Calculated properties

1. ScTaMo4 (F-43m), Zr substituting for Sc, 1 in 4: PET-OMAD-S (machine-learned potential) substitution energy -0.18 eV
2. TeSO₆ (R-3), neutral sulfur-on-tellurium antisite (S(Te)), 32-atom host supercell, chemical potentials taken from the elemental phases: MACE-MPA-0 (machine-learned potential) defect formation energy -0.68 eV
3. Ru3RhAl4 (Im-3m), Ni substituting for Rh, 1 in 4: r2SCAN substitution energy 0.76 eV
4. stannic sulfide (110) surface (I-42d), t_film = 7.6 Å: HSEsol theoretical smallest direct gap 2.308 eV; vs experiment: bulk SnS2 (CdI2 type (C6), P-3m1): smallest direct gap = 2.88 eV (direct transition, optical absorption)
5. C54 TiSi2 (Fddd), (100) surface, 4.7 Å film: LDA density of states within about 0.2 eV of the Fermi level 0.625 states/eV per atom
6. CrAsBr (R3m), neutral As-on-Br antisite (site 1 of 2), 24-atom cell: WC (remark: doubtful: the moment doesn't fit the electron count, so bands are partly filled on this k-mesh) net spin moment of the cell 14.88 μB, largest spin moment on one atom 2.370 μB
7. 3C-SiC (F-43m), (110) surface, 7.7 Å film, hydrogen-capped: PBE0@PBE theoretical band gap 3.66 eV; vs experiment: bulk SiC (β, sphalerite, F-43m): band gap = 2.3 eV (298 K)
8. PtNiSi₂ (100) surface (Pmn2₁), t_film = 3.5 Å: LDA work function 4.89 eV
9. Lu₄IrCuZn₂ (10-10) surface (R-3m), t_film = 4.1 Å: r2SCAN mean distance to the nearest neighbour 2.726 Å, distance between the film's outermost nuclei 3.578 Å, shortest distance between two atoms 2.598 Å
10. wurtzite AlP (P63mc), (11-20) surface, 3.9 Å film: PBE surface energy 0.69 J/m2
11. PbHfS₃ (Pnma): SevenNet-0 (machine-learned potential) volume 25.0 Å³/atom; vs experiment: volume = 23.40 Å³/atom (diffraction)
12. CsTlF₃ (Fm-3m): PBEsol+D3(BJ) energy of formation -2.40 eV/atom
13. WZ aluminium arsenide (11-20) surface, t_film = 8.1 Å: PBE surface energy 0.63 J/m2
14. ordered Sn₀.₂₅Si₀.₇₅O₂ (Cmmm): TASK theoretical widest gap near the Fermi level 5.652 eV, theoretical gap between filled and empty levels 5.652 eV
15. InGaAsSb (11-20) surface (P3m1), t_film = 4.3 Å: PBEsol electron affinity 3.83 eV
16. AgCu₃O₂, (0001)-cut slab, thickness t ≈ 12 Å (ordered-cell indices), S substitution at the outermost O sites: PBE electron affinity 4.31 eV
17. yttrium orthoniobate (P2/c): PBEsol transverse speed of sound in a polycrystal 3.514 km/s, elastic Debye temperature 510.9 K
18. ordered Mg₀.₅Zn₀.₅O (R-3m), neutral magnesium-on-zinc antisite (Mg(Zn)), +2.4% biaxial strain in the (0001) plane (cubic {111}), 28-atom supercell: PBEsol mean outward shift of the defect site's first shell of neighbours -0.020 Å, largest shift of a host atom 0.022 Å
19. digallium pentatelluride (I4/m): PET-OMat-S (machine-learned potential) energy of formation -0.25 eV/atom
20. Nb₄CN₂ (100) surface (I4/mmm), t_film = 4.4 Å: r2SCAN work function 3.24 eV
21. Ta3CN2 (Amm2), (010) surface, 4.6 Å film: PET-OMAD-S (machine-learned potential) surface energy 3.10 J/m2
22. Ni₃Al₄ (001) surface (C2/m), t_film = 4.5 Å: PBEsol density of states within about 0.2 eV of the Fermi level 0.613 states/eV per atom
23. HfSeTe (P3m1), nanosheet, 1L nanosheet: PBE+D3(BJ) cleavage energy 0.45 J/m2
24. fcc titanium (110) surface, t_film = 5.7 Å: PBE (remark: doubtful: it includes the strain energy of another functional's geometry) surface energy 1.90 J/m2; vs experiment: Ti (phase not stated): mean surface energy = 1.7 J/m² (high temperature, printed temperature unit doubtful)
25. CsCl-type RuSi (Pm-3m), (110) surface, 4.1 Å film: LDA density of states within about 0.2 eV of the Fermi level 0.822 states/eV per atom
26. NiCuAl₃ (11-20) surface (P3m1), t_film = 8.1 Å: PBE density of states within about 0.2 eV of the Fermi level 0.324 states/eV per atom
27. vanadium(IV) oxide(R): PBE lattice constant a 4.588 Å, lattice constant c 2.843 Å, density 4.602 g/cm³, mean distance to the nearest neighbour 1.925 Å, shortest distance between two atoms 1.925 Å; vs experiment: a = 4.549 Å (tetragonal), density = 4.65 g/cm³ (tetragonal, theoretical density)
28. ordered K₀.₅Na₀.₅I (R-3m): PBEsol lowest optical phonon at the zone centre (negative if imaginary) 51.84 cm⁻¹
29. BeZnO₂ (11-20) surface (P3m1), t_film = 8.9 Å: optB86b-vdW (remark: doubtful: it includes the strain energy of another functional's geometry) surface energy 0.81 J/m2
30. indium(II) telluride (P-6m2), nanosheet, 2 monolayers: SCAN (remark: doubtful) mean electron mass 0.13 m_e
31. beta-GaSe (P63/mmc), sheet, 1 layer: HSE06@PBE theoretical smallest direct gap 2.947 eV; vs experiment: bulk GaSe (P63/mmc): smallest direct gap = 1.97 eV (powder, diffuse reflectance)
32. YOBr (P4/nmm): SevenNet-0 (machine-learned potential) volume 23.3 Å³/atom